| Compound | Symmetry | Functional | Incompressibility [GPa] | experiment |
|---|---|---|---|---|
| cubic Mg-Cu compound MgCu2 | No. 227 | vdW-DF-cx | 98 | bulk modulus = 88 GPa (single crystal, 300 K, adiabatic, from single-crystal elastic constants) |
| alpha-GeTe | R3m | MS2 | 44 | bulk modulus = 35 GPa (synchrotron powder XRD in a diamond anvil cell) |